Calculated properties

* marcasite-type OsP2 [Pnnm]: r2SCANh lattice constant a 5.090 Å, lattice constant b 5.896 Å, lattice constant c 2.928 Å [expt.: a = 5.101, b = 5.902, c = 2.918 Å (diffraction, on the paper's own axes)]
* columbite NiNb₂O₆: vdW-DF-cx lattice constant a 13.949 Å, lattice constant b 5.661 Å, lattice constant c 5.007 Å [expt.: a = 14.023, b = 5.677, c = 5.018 Å (columbite, orthorhombic, 300 K, Pbcn setting, powder XRD, on the paper's own axes)]
* rock-salt NbC: r2SCAN+rVV10 lattice constant a 4.475 Å [expt.: a = 4.462 Å (cubic, X-ray diffraction)]
* GdRh2 [Fd-3m]: r2SCAN+D4 lattice constant a 7.497 Å [expt.: a = 7.514 Å (C15 Cu2Mg type)]
* Ag8SiS6 [Pna21]: r2SCAN (remark: it relaxed far from the starting structure) lattice constant a 15.077 Å, lattice constant b 7.451 Å, lattice constant c 10.579 Å [expt.: a = 15.058, b = 7.436, c = 10.541 Å (298 K, powder XRD, on the paper's own axes)]
* FeB-type HfSi [Pnma]: r2SCAN+D4 lattice constant a 6.852 Å, lattice constant b 3.765 Å, lattice constant c 5.217 Å [expt.: a = 6.889, b = 3.772, c = 5.223 Å (diffraction, on the paper's own axes)]
* corundum-type Ti2O3 [R-3c]: LAK lattice constant a 5.162 Å, lattice constant c 13.794 Å [expt.: a = 5.149, c = 13.642 Å (corundum, 298 K)]
* Mn₂O₃ [Pbca]: r2SCAN+D4 lattice constant a 9.412 Å, lattice constant b 9.437 Å, lattice constant c 9.307 Å [expt.: a = 9.408, b = 9.449, c = 9.374 Å (2 K, neutron powder diffraction, on the paper's own axes)]
* Gd₂CuO₄ [I4/mmm]: HSE06+D3 lattice constant a 3.853 Å, lattice constant c 11.683 Å [expt.: a = 3.89, c = 11.8 Å (diffraction)]
* CuMnO₂ [C2/m]: HSEsol lattice constant a 5.578 Å, lattice constant b 2.849 Å, lattice constant c 5.824 Å, cell angle β 104.00 degrees [expt.: a = 5.592, b = 2.883, c = 5.892 Å (on the paper's own axes)]
* L12 LuPd₃: LAK lattice constant a 4.145 Å [expt.: a = 4.029 Å (diffraction)]
* La4Ni3O10 [Cmce]: r2SCAN0 lattice constant a 5.396 Å, lattice constant b 27.802 Å, lattice constant c 5.478 Å [expt.: a = 5.413, b = 27.96, c = 5.462 Å (diffraction, on the paper's own axes)]
* NbF₅ [C2/m]: optB88-vdW lattice constant a 9.511 Å, lattice constant b 14.365 Å, lattice constant c 4.988 Å, cell angle β 98.01 degrees [expt.: a = 9.486, b = 14.297, c = 4.989 Å (single crystal, 100 K, single-crystal XRD, on the paper's own axes)]
* La₃CuO₂S₃ [Pnma]: r2SCAN0 lattice constant a 14.054 Å, lattice constant b 3.936 Å, lattice constant c 12.543 Å [expt.: a = 14.032, b = 3.934, c = 12.521 Å (diffraction, on the paper's own axes)]
* RhSi [P21/c]: r2SCAN-L lattice constant a 4.579 Å, lattice constant b 4.573 Å, lattice constant c 5.650 Å, cell angle β 114.00 degrees [expt.: a = 4.589, b = 4.573, c = 5.524 Å (powder, on the paper's own axes)]
* RbPSe6 [Pca21]: revTPSS lattice constant a 12.024 Å, lattice constant b 6.989 Å, lattice constant c 11.489 Å [expt.: a = 11.776, b = 6.858, c = 11.46 Å (293 K, diffraction, on the paper's own axes)]
* rock-salt UN: revTPSS lattice constant a 4.832 Å [expt.: a = 4.88 Å (face-centred cubic)]
* K₂CuIn₃Se₆ [C2/c]: BLYP (remark: it relaxed far from the starting structure) lattice constant a 11.951 Å, lattice constant b 11.994 Å, lattice constant c 22.231 Å, cell angle β 97.99 degrees
* EuPO4 [P21/c]: AM05 lattice constant a 6.358 Å, lattice constant b 6.925 Å, lattice constant c 8.053 Å, cell angle β 125.88 degrees [expt.: b = 6.862 Å (diffraction, on the paper's own axes)]
* L21 Ru₂MnGa: AM05 lattice constant a 5.905 Å [expt.: a = 5.992 Å (L21, 298 K)]
* WCl₄ [C2/m]: r2SCAN-L lattice constant a 12.123 Å, lattice constant b 6.461 Å, lattice constant c 8.261 Å, cell angle β 130.90 degrees [expt.: a = 11.782, b = 6.475, c = 8.062 Å (single crystal, single-crystal X-ray diffraction, on the paper's own axes)]
* CrSb₂ [Pnnm]: r2SCAN+D3 (remark: D3 may have made this false) lattice constant a 6.037 Å, lattice constant b 6.893 Å, lattice constant c 3.289 Å [expt.: a = 6.025, b = 6.871 Å (marcasite, X-ray diffraction, on the paper's own axes)]
* KB₃O₅ [P2₁/c]: r2SCAN+D4 lattice constant a 9.237 Å, lattice constant b 6.629 Å, lattice constant c 21.061 Å, cell angle β 94.64 degrees
* fluorite EuF₂: optB86b-vdW lattice constant a 5.807 Å [expt.: a = 5.808 Å (fluorite type (C1))]